Q: What does PET-MAD-S 1.6 (machine-learned potential) give for RbAuH2 [R-3m] (remark: doubtful: it relaxed to a cell whose proportions differ from the given one's by over 8%; without LO-TO splitting)?
A: The top zone-centre optical mode is 1993 1/cm.

Q: What does DFT-PBEsol give for SrRu₂SiP [I4mm] (remark: without LO-TO splitting)?
A: The top zone-centre optical mode is 387 1/cm.

Q: What does DFT (r2SCAN) give for TaNi₅ [Cmmm] ((001)-plane biaxial strain: -2.25%, cell clamped out of plane) (remark: without LO-TO splitting)?
A: The top zone-centre optical mode is 304 1/cm.

Q: What does DFT-PBEsol give for Al6P2As3Sb [P3m1] (remark: without LO-TO splitting)?
A: The top zone-centre optical mode is 438 1/cm.

Task: estimate the DFT (r2SCAN) result for Mg₂BeHgZn₂Te₆ [C2] (shear strain of +6.75% between the [100] and [010] directions) (remark: without LO-TO splitting).
Answer: top zone-centre optical mode 433 1/cm

Task: estimate the DFT (r2SCAN) result for marcasite-type iron diselenide [Pnnm] (at 2 GPa) (remark: without LO-TO splitting).
Answer: top zone-centre optical mode 326 1/cm

Q: What does SevenNet-l3i5+D3(BJ) (machine-learned potential) give for argon (Ar) [Pm3̄n] (remark: without LO-TO splitting)?
A: The top zone-centre optical mode is 57 1/cm.

Q: What does DFT-PBEsol give for Mo₆RhCu [Pm3̄] (remark: without LO-TO splitting)?
A: The top zone-centre optical mode is 275 1/cm.

Q: What does DFT-PBEsol give for ZnSiN2 [I-42d] (remark: without LO-TO splitting)?
A: The top zone-centre optical mode is 879 1/cm.

Q: What does DFT-PBEsol give for Al₂NP [P3m1] (remark: without LO-TO splitting)?
A: The top zone-centre optical mode is 644 1/cm.

Q: What does DFT-PBEsol give for Ca6PtAg [Amm2] (+1.5% uniaxial strain along [010]) (remark: without LO-TO splitting)?
A: The top zone-centre optical mode is 197 1/cm.

Q: What does PET-OMat-S (machine-learned potential) give for BaCu₃O₄ [Cmmm] (biaxial ε_∥ = +3%, (010) plane) (remark: without LO-TO splitting)?
A: The top zone-centre optical mode is 498 1/cm.

Q: What does DFT-PBEsol give for gold diantimonide (AuSb₂) [Pnnm] (remark: without LO-TO splitting)?
A: The top zone-centre optical mode is 165 1/cm.

Measurements on unstrained Cu2ZnSnS4 (I-4) find a highest zone-centre phonon of 352 cm⁻¹ (single crystal, polarised Raman scattering).
Q: What does DFT-PBEsol give for copper zinc tin sulphide (Cu₂ZnSnS₄) [P4̄2m] (biaxial ε_∥ = -3.6%, (001) plane) (remark: without LO-TO splitting)?
A: The top zone-centre optical mode is 339 1/cm.

Q: What does DFT (r2SCAN) give for Cs₃RbNa₂As₂ [P3m1] (remark: without LO-TO splitting)?
A: The top zone-centre optical mode is 144 1/cm.

Task: estimate the PET-OMAD-S (machine-learned potential) result for Pd₃Cu [Pmmm] (remark: without LO-TO splitting).
Answer: top zone-centre optical mode 227 1/cm

Task: estimate the MACE-MPA-0 (machine-learned potential) result for HfSi₆C₂Ge₅ [R3m] (remark: without LO-TO splitting).
Answer: top zone-centre optical mode 648 1/cm

Q: What does hybrid DFT (HSE06) give for YNiSi [P6₃/mmc] (remark: without LO-TO splitting)?
A: The top zone-centre optical mode is 361 1/cm.

Q: What does DFT-PBEsol give for Mg₄Al [I4/m] (remark: without LO-TO splitting)?
A: The top zone-centre optical mode is 254 1/cm.

Task: estimate the hybrid DFT (HSE06) result for La₂PtS [R3̄m] (remark: without LO-TO splitting).
Answer: top zone-centre optical mode 212 1/cm

When WSSe (Janus 2H-type monolayer, P3m1) is measured, the highest zone-centre phonon is 420 cm⁻¹ (monolayer, 298 K, Raman).
Task: estimate the SevenNet-0+D3(BJ) (machine-learned potential) result for WSSe [R3m] (biaxial ε_∥ = +1%, (0001) plane) (remark: without LO-TO splitting).
Answer: top zone-centre optical mode 395 1/cm

Q: What does PET-MAD-S 1.6 (machine-learned potential) give for Cd₂Zn₃O₅ [Cm] (uniaxial strain ε = -2.4% along [100]) (remark: without LO-TO splitting)?
A: The top zone-centre optical mode is 562 1/cm.

Task: estimate the PET-OMAD-S (machine-learned potential) result for LaGaSe₂ [P2₁] (at 1 GPa) (remark: without LO-TO splitting).
Answer: top zone-centre optical mode 205 1/cm

Task: estimate the DFT-PBEsol result for NbCuCo₄ [F4̄3m] (remark: without LO-TO splitting).
Answer: top zone-centre optical mode 426 1/cm

Q: What does MACE-MPA-0 (machine-learned potential) give for niobium gallium carbide MAX phase [P6₃/mmc] (biaxial ε_∥ = -0.75%, (0001) plane) (remark: without LO-TO splitting)?
A: The top zone-centre optical mode is 519 1/cm.

Q: What does hybrid DFT (HSE06) give for Ca2PtAuP2 [P-6m2] (remark: without LO-TO splitting)?
A: The top zone-centre optical mode is 295 1/cm.

Task: estimate the DFT-PBEsol result for ThCdNAs [R3̄m] (uniaxial strain ε = -0.75% along [112̄0]) (remark: without LO-TO splitting).
Answer: top zone-centre optical mode 522 1/cm

Task: estimate the DFT (LDA) result for Pb₂Zn₂Se₃Te [R3m] (remark: without LO-TO splitting).
Answer: top zone-centre optical mode 218 1/cm

Q: What does DFT-PBEsol give for Cu₃AsSe₄ [P4̄3m] (at 1 GPa) (remark: without LO-TO splitting)?
A: The top zone-centre optical mode is 225 1/cm.

Task: estimate the MACE-MPA-0 (machine-learned potential) result for Tl₂VF₆ [Fm3̄m] (uniaxial strain ε = +0.8% along [111]) (remark: without LO-TO splitting).
Answer: top zone-centre optical mode 578 1/cm

Task: estimate the DFT-PBEsol result for distrontium silicate (Sr₂SiO₄) [Fddd] (remark: without LO-TO splitting).
Answer: top zone-centre optical mode 881 1/cm

Task: estimate the GAM result for KBe₄As₃ [P4/mmm] (remark: without LO-TO splitting).
Answer: top zone-centre optical mode 552 1/cm